First-principles data

Cu$_7$Al in #166, biaxially strained by -2.4% in the (11$\bar{2}$0) plane / PET-MAD-S 1.6 (machine-learned potential) / volume 11.6 Å³/atom
Sr$_2$SBr$_2$ in #72 / DFT-LDA (remark: doubtful: it relaxed to a cell whose proportions differ from the given one's by over 8%) / volume 31.0 Å³/atom
TaNbO$_5$ in #10, biaxially strained by -1.2% in the (001) plane / PET-MAD-S 1.6 (machine-learned potential) / volume 17.5 Å³/atom
SnSi11 in C222, +0.8% biaxial strain in the (001) plane / SevenNet-0 (machine-learned potential) / volume 16.5 Å³/atom
MgO, biaxially strained by +3% in the (111) plane / CHGNet 0.3.0 (machine-learned potential) / volume 10.0 Å³/atom [expt.: unstrained MgO (Fm-3m): volume 9.35 Å³/atom (300 K, diffraction)]
Co$_3$Al in #164 / GGA-PBE / volume 11.6 Å³/atom
CoAg$_3$ in #166 / MACE-MPA-0 (machine-learned potential) / volume 16.4 Å³/atom
PbCdSe$_2$ in #160, at 2 GPa / PET-MAD-S 1.6 (machine-learned potential) / volume 32.0 Å³/atom
Sr2HfRuO6 in P4/mbm, +1% biaxial strain in the (001) plane / PET-MAD-S 1.6 (machine-learned potential) / volume 13.0 Å³/atom
Zr$_2$Ti$_2$NbN$_5$ in #71 / vdW-DF-cx / volume 10.8 Å³/atom
Na$_2$SO$_4$-V / PBE+D3(BJ) / volume 12.5 Å³/atom [expt.: volume 12.67 Å³/atom (diffraction)]
ordered Mg$_{0.25}$Cd$_{0.25}$Zn$_{0.5}$S in #38, biaxially strained by +2.4% in the (010) plane / GGA-PBEsol / volume 22.0 Å³/atom